{"compound": "HfTiN2", "space_group": "P-6m2", "method": "TPSS", "computed band-gap energy [eV]": 0.00}
{"compound": "Ga5InTe6", "system": "2D form", "method": "PBE0@PBE", "computed band-gap energy [eV]": 2.73}
{"compound": "Ba2O6SnTi", "space_group": "Fm-3m", "system": "P = 6 GPa", "method": "PBE0", "computed band-gap energy [eV]": 5.50}
{"compound": "α-cristobalite silica", "expt.": "SiO2 (amorphous, fused silica): band gap = 9.0 eV (298 K)", "method": "WC", "computed band-gap energy [eV]": 6.10}
{"compound": "β-silicon nitride", "space_group": "P6_3/m", "system": "P63/m starting geometry", "expt.": "Si3N4 (amorphous): band gap = 5.0 eV (stoichiometric)", "method": "PBE0@PBE", "computed band-gap energy [eV]": 6.49}
{"compound": "RuSiW", "space_group": "P-62m", "method": "WC", "computed band-gap energy [eV]": 0.00}
{"compound": "MoReS8W2", "space_group": "Cm", "system": "biaxially strained by +1% in the (100) plane", "method": "GFN1-xTB (tight binding)", "computed band-gap energy [eV]": 0.00}
{"compound": "baddeleyite-type hafnium oxide", "expt.": "band gap = 6.0 eV (monoclinic, approximate)", "method": "DFT-LDA", "computed band-gap energy [eV]": 3.90}
{"compound": "InN8Sc5Y2", "space_group": "C222", "method": "HSE06 hybrid DFT", "computed band-gap energy [eV]": 1.52}
{"compound": "Ta2NbCN2", "space_group": "Imm2", "system": "+2% biaxial strain in the (001) plane, other dimensions held", "method": "vdW-DF-C09", "computed band-gap energy [eV]": 0.00}
{"compound": "Hf2OS3", "space_group": "P2_1", "system": "biaxially strained by -2.4% in the (100) plane", "method": "HSE06@PBE", "computed band-gap energy [eV]": 2.20}
{"compound": "GeInLa", "space_group": "P-6m2", "method": "DFT (PBEsol)", "computed band-gap energy [eV]": 0.00}
{"compound": "C4Ge4Si7Sn", "space_group": "P3m1", "system": "P = 5 GPa", "method": "optB88-vdW", "computed band-gap energy [eV]": 0.00}
{"compound": "O6Si2Ti", "space_group": "C222", "system": "keeping the GeSi2O6 lattice", "method": "mBJ", "computed band-gap energy [eV]": 5.45}
{"compound": "BaNCTeCl", "space_group": "P21/m", "system": "+2.4% biaxial strain in the (100) plane, other dimensions held", "method": "HSE06@PBE", "computed band-gap energy [eV]": 3.68}
{"compound": "H2Na2OSe", "space_group": "Pm", "method": "DFT (PBEsol)", "computed band-gap energy [eV]": 2.20}
{"compound": "BCl2KO3Zn2", "space_group": "R32", "system": "+1.6% (0001) biaxial strain, out-of-plane dimension fixed", "expt.": "unstrained BCl2KO3Zn2 (R32): optical gap = 6.39 eV (UV absorption)", "method": "DFT (PBEsol)", "computed band-gap energy [eV]": 3.81}
{"compound": "HgMgS4Zn2", "space_group": "P3m1", "method": "HSE06@PBE", "computed band-gap energy [eV]": 1.89}
{"compound": "Cd3MnTe4", "space_group": "Pmm2", "system": "+4.5% (001) biaxial strain, out-of-plane dimension fixed", "method": "B3LYP", "computed band-gap energy [eV]": 1.75}
{"compound": "BiBr2CuI2", "space_group": "P2/m", "system": "P = 1.5 GPa", "method": "PBE+D3(BJ)", "computed band-gap energy [eV]": 0.38}
{"compound": "InGaSe2", "space_group": "P3m1", "method": "HSE06@PBE", "computed band-gap energy [eV]": 1.09}
{"compound": "MoReS4", "space_group": "Cm", "system": "uniaxial strain ε = +2.4% along [010]", "method": "PBE+D3(BJ)", "computed band-gap energy [eV]": 0.00}
{"compound": "Br2OSr2", "space_group": "Cmmm", "system": "keeping the Ba2OBr2 lattice", "method": "HSE06@PBE", "computed band-gap energy [eV]": 4.13}
{"compound": "AlFeIn2O6", "space_group": "C2/m", "method": "DFT (PBEsol)", "computed band-gap energy [eV]": 0.00}
{"compound": "MoO8SnTe", "space_group": "P3m1", "method": "HSE06@PBE", "computed band-gap energy [eV]": 3.21}
{"compound": "BiGeSb3Te7", "space_group": "P3m1", "method": "HSE06@PBE", "remark": "doubtful: the step to a band edge, which was taken from another method's bands, may not hold here", "computed band-gap energy [eV]": 0.35}
{"compound": "Sn4SiGeP8", "space_group": "Pm", "method": "DFT (PBE)", "computed band-gap energy [eV]": 0.00}
{"compound": "Li2ZrF6", "space_group": "P-31m", "system": "+1% biaxial strain in the (0001) plane", "method": "DFT-LDA", "computed band-gap energy [eV]": 6.78}
{"compound": "GeO4Sn", "space_group": "Cmmm", "system": "uniaxial strain ε = +2.4% along [010]", "method": "PBE+D3", "computed band-gap energy [eV]": 0.32}
{"compound": "Pb2ZrTiO6 (PZT 50/50)", "space_group": "I4/m", "method": "DFT-LDA", "computed band-gap energy [eV]": 1.93}
{"compound": "wurtzite BeTe", "space_group": "P63mc", "expt.": "BeTe (F-43m): band gap = 2.8 eV", "method": "GLLB-SC", "computed band-gap energy [eV]": 3.44}
{"compound": "epsilon-zirconium dihydride", "space_group": "I4/mmm", "system": "P = 4 GPa", "method": "DFT (PBEsol)", "computed band-gap energy [eV]": 0.00}